Simulation summary

Fe(OH)2Cl [P-421m] was studied in r²SCAN, where its total magnetic moment per atom equals 0.00 μB per atom. Within PBE, tetragonal Rb2OsO5 [I4mm] is found to have a density ρ of 4.17 g/cm3 and a crystal binding energy relative to isolated atoms of 4.58 eV per atom. Cs2AuAlF6 [I4/mmm] was studied in HSE06, where its theoretical band gap equals 4.74 eV. Measurements on RbAlO2 (Fd-3m) find a volume of 15.47 Å³/atom (diffraction). Within PBE, orthorhombic rubidium aluminate [P2_12_12_1] is found to have a V/N of 16.0 Å^3/atom. monoclinic MnHfO4 [P2/c] was studied in r2SCAN+rVV10, where its theoretical band gap equals 1.97 eV. As measured, CdIn2S4 (Fd-3m) has a band gap of 2.28 eV (300 K, indirect, absorption). cadmoindite (cadmium thioindate) was studied in HSE06, where its theoretical band gap equals 2.29 eV. orthorhombic Tl2PdSe2 [Cmc2_1] was studied in G0W0 with spin-orbit coupling, where its theoretical band gap equals 0.32 eV. Within r²SCAN, layered perovskite Rb2NiF4 is found to have a V/N of 16.3 Å^3/atom. monoclinic NaMnTe2 [Pc] was studied in r²SCAN, where its ΔHf equals -0.59 eV per atom. Within PBE, triclinic Lu2Y2Hf3O12 [P-1] is found to have a density ρ of 8.33 g/cm3, an energy relative to the most stable decomposition products of -2 meV atom⁻¹ and a crystal binding energy relative to isolated atoms of 7.40 eV per atom. rhombohedral BC4 [R-3m] was studied in PBE, where its ΔHf equals 0.28 eV per atom. hexagonal TlAgO2 [P6_3/mmc] was studied in r²SCAN, where its density ρ equals 8.75 g/cm3 and its D(EF) equals 0.14 per eV per atom.